compound, symmetry, system, method, remark, result, observed
MgCdGa4O8, F-43m, -, PBEsol, -, isotropic shear modulus μ (Hill approximation) 64.83 GPa; Young's modulus (Voigt–Reuss–Hill average) 172.9 GPa; single-crystal elastic constant C11 222.7 GPa; single-crystal elastic constant C12 148.7 GPa; single-crystal elastic constant C44 94.40 GPa, -
Al2PSb, Pmc2_1, +0.5% biaxial strain parallel to (001), PBEsol, without LO-TO splitting, highest-frequency Γ mode without LO–TO splitting 417 cm^-1, -
GaAl3As3Sb, Cm, -, r2SCAN, without LO-TO splitting, highest-frequency Γ mode without LO–TO splitting 361 cm^-1, -
Ag2In2SeS3, C2, +1.5% biaxial strain parallel to (001), r2SCAN, -, "E(ε) − E(0) 2.008 meV atom⁻¹; average in-plane normal stress (+ tensile, − compressive) 0.849 GPa", -
Ca2Pd3Au, R-3m, -, HSE06, -, bulk modulus K 94 GPa, -
Zn5NiO6, C2/m, -, rigid-ion Morse (force field), -, bulk modulus K 191 GPa, -
ScTi2N3, P-3m1, -, PBEsol, -, ρ × λ parallel to the c axis 17.13 10⁻¹⁶ Ω m²; Poisson's ratio (Voigt–Reuss–Hill average) 0.214; polycrystalline longitudinal sound velocity 10.08 km s⁻¹; v_t (polycrystal) 6.082 km s⁻¹; Debye temperature (elastic) 935.2 K, -
MgPd5P, P4/mmm, -, PBEsol, -, electrical resistivity at 300 K 12.0 uOhm cm, -
rock-salt CsF, Fm-3m, +1.5% biaxial strain parallel to (001), r2SCAN, -, atomic volume 27.8 Å3/atom, unstrained CsF (Fm-3m): volume = 27.11 Å³/atom (diffraction)
PdAgO2, Pmmm, +1% biaxial strain parallel to (001), BEEF-vdW, -, lowest Γ-point phonon frequency excluding acoustic modes (imaginary reported as negative) 104.9 cm^-1, -
Cs2KAt3, P-3m1, at the lattice parameters of Rb2KAt3, PBEsol, without LO-TO splitting, highest-frequency Γ mode without LO–TO splitting 116 cm^-1, -
MgTaN2, R-3m, -, r2SCAN, -, E_f -1.27 eV atom⁻¹, -